Computed values

delafossite CuFeO2 [R-3m] was studied in HSE, where its lattice parameter a equals 3.038 Å and its unit-cell edge length c equals 17.174 Å. In experiments on CuFeO2 (R-3m), a = 3.034, c = 17.166 Å (diffraction).

Within r²SCAN, gold-197 Mössbauer spectra of Ag4 Al1 Au1 [Cmmm, No. 65] is found to have a QS(Au) of -1.09 mm/s, an electric field gradient (EFG) Vzz at gold nuclei of -10.2 ×10²¹ V/m² and a gold electric field gradient (EFG) asymmetry parameter of 0.19.

The cobalt interstitial (Co_i) in diamond cubic Si was studied in HSE, where its (+1/0) defect level above the top of the valence band equals 1.12 eV and its (+1/0) defect level below the bottom of the conduction band equals 0.02 eV. When Si (Fd-3m) is measured, the defect level above the valence band is 0.31 eV (for Co, donor, assigned to interstitial Co, site assignment unconfirmed).

Cl5 F2 Hg2 Rb3 [I4/mmm, No. 139] was studied in r2SCAN+rVV10, where its electric field gradient (EFG) Vzz at mercury nuclei equals -11.8 ×10²¹ V/m², its mercury electric field gradient (EFG) asymmetry parameter equals 0.00, its absolute value of the nuclear quadrupole coupling constant of mercury equals 111 MHz and its highest pure quadrupole resonance frequency of mercury equals 55.3 MHz.

Within r²SCAN, CoRh4Ga3 [Pmmm] is found to have a Co 3d partial density of states at the Fermi level per eV per Co atom of 0.72, a Rh 4d partial density of states at the Fermi level per eV per Rh atom of 0.31, a Ga 4s partial density of states at the Fermi level per eV per Ga atom of 0.017 and a Ga 4p partial density of states at the Fermi level per eV per Ga atom of 0.072.

trigonal Cs3Sb2Cl9 [P321, No. 150] was studied in revTPSS, where its ΔHf equals -1.48 eV per atom.

Ni6 Pt1 Rh2 [C2/m, No. 12] was studied in r2SCAN+SOC, where its magnetocrystalline anisotropy constant equals 0.85 MJ/m³, its anisotropy energy E_ani equals 0.072 meV per magnetic atom, its μ₀H_K equals 2.7 T, its hardness parameter κ equals 1.31 and its theoretical limit of the magnetic energy product (BH)_max equals 125 kJ/m³.

Within HSE, a vacancy of O next to a vacancy of O in α-quartz GeO2 [P3121] is found to have a (0/-1) defect level above the top of the valence band of 5.26 eV, a (0/-1) defect level below the bottom of the conduction band of 0.29 eV, a (-1/-2) defect level above the top of the valence band of 5.48 eV and a (-1/-2) defect level below the bottom of the conduction band of 0.07 eV.

Within r²SCAN, La6 Rh1 Zn1 [I4/mmm, No. 139] is found to have an electric field gradient (EFG) Vzz at rhodium nuclei of -0.70 ×10²¹ V/m², a rhodium electric field gradient (EFG) asymmetry parameter of 0.00, an electric field gradient (EFG) Vzz at zinc nuclei of -3.45 ×10²¹ V/m², a zinc electric field gradient (EFG) asymmetry parameter of 0.00, an absolute value of the nuclear quadrupole coupling constant of zinc of 10.2 MHz and a highest pure quadrupole resonance frequency of zinc of 3.05 MHz.

Within r²SCAN, the 193Ir Mössbauer spectrum of Na3IrCl6 [P21/c] is found to have a QS(Ir) of -0.20 mm/s, an electric field gradient (EFG) Vzz at iridium nuclei of -1.21 ×10²¹ V/m² and an iridium electric field gradient (EFG) asymmetry parameter of 0.63.

Iridium-193 Mössbauer spectra of Fe3 Ir1 Si4 Sr4 [Pm, No. 6] was studied in r2SCAN+rVV10, where its QS(Ir) equals 0.89 mm/s, its electric field gradient (EFG) Vzz at iridium nuclei equals 5.46 ×10²¹ V/m² and its iridium electric field gradient (EFG) asymmetry parameter equals 0.57.

Within r2SCAN+rVV10 shifted to the HSE06 gap, Ag1 Cl1 F2 [P-1, No. 2] is found to have an α_dir(589 nm) of 38 per μm.

Within r2SCAN+SOC, Br6 Cl2 Mn1 Na6 [Fm-3m, No. 225] is found to have a mL(Mn) with spins along the c direction of 0.012 Bohr magnetons and an orbital contribution to the Mn magnetic moment with spins oriented along the a axis of 0.012 Bohr magnetons.

Ca1 Ge1 O12 S3 [R3c, No. 161] (T = 300 K) was studied in r²SCAN, where its frequency ω at which the normalized cumulative κL of 100 nm grains reaches 90% equals 270 cm^-1.

Ba3BiIr2O9 [C2/c] was studied in r²SCAN, where its bismuth electric field gradient (EFG) asymmetry parameter equals 0.23, its electric field gradient (EFG) Vzz at iridium nuclei equals 30.7 ×10²¹ V/m² and its iridium electric field gradient (EFG) asymmetry parameter equals 0.64.

Within r²SCAN, B4 Ga3 O12 Sr1 [R32, No. 155] is found to have a u_rms of Sr along c at 298 K of 0.084 Å, a root-mean-square displacement of strontium perpendicular to the c axis at 298 K of 0.084 Å, a u_rms of Ga along c at 298 K of 0.073 Å, a root-mean-square displacement of gallium perpendicular to the c axis at 298 K of 0.067 Å, a u_rms of B along c at 298 K of 0.078 Å and a root-mean-square displacement of boron perpendicular to the c axis at 298 K of 0.068 Å.

Interstitial Si in Y2SiO5 [P21/c] was studied in r2SCAN with HSE06 band edges (remark: further charges may be stable), where its (-3/-4) defect level below the bottom of the conduction band equals 0.24 eV.

Within r²SCAN, Hg2 Ir1 Li2 O6 [C2/m, No. 12] is found to have an absolute value of the nuclear quadrupole coupling constant of mercury of 618 MHz, a highest pure quadrupole resonance frequency of mercury of 310 MHz, an electric field gradient (EFG) Vzz at iridium nuclei of 28.2 ×10²¹ V/m², an iridium electric field gradient (EFG) asymmetry parameter of 0.34, an absolute value of the nuclear quadrupole coupling constant of iridium of 557 MHz and a highest pure quadrupole resonance frequency of iridium of 284 MHz.

Within r²SCAN, Ra2CeIrO6 [Fm-3m] is found to have an Ir-site μ_spin magnitude (incl. SOC) of 0.09 Bohr magnetons and a net spin moment μS from a spin-orbit calculation of 0.21 μB per formula unit.

Cu1 Hg1 Pa1 Te3 [P2_1/m, No. 11] was studied in r2SCAN+rVV10 shifted to the HSE06 gap, where its direct-transition absorption onset at α = 10 × 10⁴ cm⁻¹ equals 1.46 eV.

Within r2SCAN+rVV10 shifted to the HSE06 gap, Cl6 Sn1 Ti1 [C2/m, No. 12] is found to have an α_dir(589 nm) of 28 per μm.

C15 Laves phase GdRu2 [Fd-3m, No. 227] was studied in r²SCAN, where its shear modulus of elasticity equals 16.9 GPa, its Young's modulus equals 48.9 GPa and its universal anisotropy factor AU equals 2.1.

Fe on Hf's site in HfOS [P213] was studied in r2SCAN with HSE06 band edges, where its (-2/-3) defect level below the bottom of the conduction band equals 0.04 eV.

Ca2 Cu1 P3 Zn2 [P6_3/mmc, No. 194] was studied in GW (G₀W₀@r2SCAN), where its calculated band-gap energy equals 1.12 eV.

Within r2SCAN+rVV10 with HSE06 band edges, a niobium substitutional on tin (NbSn) in 1T-SnS2 (remark: further charges may be stable) is found to have a number of unpaired electrons in the -1 charge state of 2.

Within r²SCAN, a configurationally random alloy of AlxCo1−xP (x = 0.733) [F-43m, No. 216] is found to have an average sphere-integrated spin moment magnitude per Co atom of 1.12 Bohr magnetons.

Hg1 Se1 Sn1 [P3m1, No. 156] was studied in r2SCAN+rVV10, where its electric field gradient (EFG) Vzz at mercury nuclei equals -1.48 ×10²¹ V/m², its mercury electric field gradient (EFG) asymmetry parameter equals 0.00, its absolute value of the nuclear quadrupole coupling constant of mercury equals 13.8 MHz and its highest pure quadrupole resonance frequency of mercury equals 6.92 MHz.

O6 Sn3 W1 [C2/c, No. 15] was studied in r2SCAN+rVV10 and r2SCAN, where its polaronic electron mass equals 2.8 m_e.

Within r²SCAN, Co1 Rh5 S8 [F-43m, No. 216] is found to have a Curie point Tc of 373 K, a MFA critical temperature Tc of 465 K, an asymptotic Curie temperature of -306 K and a spin wave (SW) bandwidth WSW of 132 meV.

a Bi4Ge3O12 (110)/SrMg2N2 (10-11) stack was studied in r2SCAN+rVV10, where its interfacial work of separation equals 1.51 J m-2 and its dipole-induced potential shift at the interface equals 1.74 eV.

Iridium-193 Mössbauer spectra of Cu2 Ir1 Np1 O8 [Cmmm, No. 65] was studied in r²SCAN, where its QS(Ir) equals 1.23 mm/s, its electric field gradient (EFG) Vzz at iridium nuclei equals 7.42 ×10²¹ V/m² and its iridium electric field gradient (EFG) asymmetry parameter equals 0.68.

Within r²SCAN, gold-197 Mössbauer spectra of Au1 Ca1 In4 [Cmcm, No. 63] is found to have a QS(Au) of 0.38 mm/s, an electric field gradient (EFG) Vzz at gold nuclei of 3.50 ×10²¹ V/m² and a gold electric field gradient (EFG) asymmetry parameter of 0.36.